DFT results

gallium mononitride (P6₃/mmc), at a pressure of 10 GPa
functional: PET-OMAD-S (machine-learned potential)
average volume per atom: 10.5 Å^3/atom
expt.: GaN (P63mc) at ambient pressure: volume 11.52 Å³/atom (diffraction)